First-principles data

According to HSE06, ditantalum pentoxide [Fm$\bar{3}$m, #225] has a calculated smallest direct band-gap energy E$_{g}$,dir of 4.76 eV, a calculated E$_{gap}$ with SO coupling of 4.70 eV, a crystallographic density D$_{x}$ of 6.54 g cm⁻³ and an energy relative to competing phases of 12 meV/atom. In experiments on Ta2O5 (Amm2), the band gap is 4.0 eV (powder, diffuse reflectance). In experiments on Ta2O5 (phase not stated), the band gap is 4.0 eV. In experiments on Ta2O5 (rhombic), the density is 8.2 g/cm³.
According to r2SCAN, the (0001) surface plane of Zr$_{2}$W$_{3}$Re [R$\bar{3}$m, #166] has a surface energy of 3.25 J/m2.
At the r2SCAN level, the (10-11) surface of Tl7Pb15Bi5O [R3m] (remark: on the O side of (10−11), with the saddle 0.10 eV below the gas) shows a r2SCAN H$_{2}$O(g) dissociative chemisorption barrier of 0.00 eV.
At the r2SCAN level, the (001) surface plane of Pt$_{2}$Zn [Pmma, #51] shows a surface energy of 1.59 J/m2.